First-principles data

DFT-r2SCAN run on MnPt5Zn6 in Cmmm, No. 65 finished: heat of formation = -0.57 eV/atom
r2SCAN+rVV10 run on KSnBr2F in P2_1/m, No. 11 finished: heat of formation = -1.81 eV/atom
DFT-r2SCAN run on YRuAl11 in C2/m, No. 12 finished: heat of formation = -0.29 eV/atom
r2SCAN+U run on spinel LiInCr4O8 finished: heat of formation = -2.31 eV/atom
r2SCAN+rVV10 run on MgInAs in R-3m, No. 166 finished: heat of formation = -0.38 eV/atom
DFT-r2SCAN run on MgTi5N6 in C2/m, No. 12 finished: heat of formation = -1.83 eV/atom
DFT-r2SCAN run on Li2PaF7 in C2/c, No. 15 finished: heat of formation = -3.69 eV/atom
r2SCAN+rVV10 run on Cs2AgErCl6 in Fm-3m, No. 225 finished: heat of formation = -2.24 eV/atom
DFT-r2SCAN run on TbRuAsO in P4/nmm, No. 129 finished: heat of formation = -2.08 eV/atom
DFT-r2SCAN run on Sc5CoRh4 in P4/mmm, No. 123 finished: heat of formation = -0.92 eV/atom
DFT-r2SCAN run on Y2Pd2Ge3 in Cmcm, No. 63 finished: heat of formation = -0.91 eV/atom
r2SCAN+rVV10 run on C6H16O4SSn in P-1, No. 2 finished: heat of formation = -0.44 eV/atom
r2SCAN+U run on T′-Eu2CuO4 finished: heat of formation = -2.55 eV/atom
DFT-r2SCAN run on Ca2Fe5B4 in Fmmm finished: heat of formation = -0.14 eV/atom
r2SCAN+U run on Tl2CdMnF6 in Fm-3m, No. 225 finished: heat of formation = -2.43 eV/atom
DFT-r2SCAN run on TiFeCo2Ir2Al2 in P-4m2 finished: heat of formation = -0.73 eV/atom
DFT-r2SCAN run on CaPt4As6 in C2/c, No. 15 finished: heat of formation = -0.75 eV/atom
DFT-r2SCAN run on Ba3Mg3Ag2 in Pnma, No. 62 finished: heat of formation = -0.13 eV/atom
DFT-r2SCAN run on PrPt4In in F-43m, No. 216 finished: heat of formation = -0.86 eV/atom
r2SCAN+U run on CuMgAs2O7 in P2_1/c, No. 14 finished: heat of formation = -1.69 eV/atom
DFT-r2SCAN run on BaLa2Ag2Sn2 in R-3m, No. 166 finished: heat of formation = -0.58 eV/atom
DFT-r2SCAN run on Mg7InSn2 in I4/mmm, No. 139 finished: heat of formation = -0.15 eV/atom
DFT-r2SCAN run on Fe2PdAl3 in P4/mmm finished: heat of formation = -0.42 eV/atom
DFT-r2SCAN run on La2Zn17 in R-3m, No. 166 finished: heat of formation = -0.30 eV/atom; vs experiment: formation enthalpy = -473 kJ/mol (give or take 0.036, at 298 K, by solution calorimetry in tin)
DFT-r2SCAN run on FeRh3Ga4 in P4/mmm, No. 123 finished: heat of formation = -0.54 eV/atom
DFT-r2SCAN run on Li4YOsO6 in C2, No. 5 finished: heat of formation = -2.23 eV/atom
r2SCAN+rVV10 run on Cs2ZnGeS4 in Fddd finished: heat of formation = -1.12 eV/atom
DFT-r2SCAN run on MgInGa14 in Amm2, No. 38 finished: heat of formation = 0.10 eV/atom
DFT-r2SCAN run on Pd6As in P4/mmm, No. 123 finished: heat of formation = -0.23 eV/atom
DFT-r2SCAN run on BaPt2Ga in P6_3/mmc, No. 194 finished: heat of formation = -0.84 eV/atom
DFT-r2SCAN run on Sr2Rh5Bi4 in Fmmm, No. 69 finished: heat of formation = -0.33 eV/atom
DFT-r2SCAN run on Ce3CoAlS7 in P63 finished: heat of formation = -1.88 eV/atom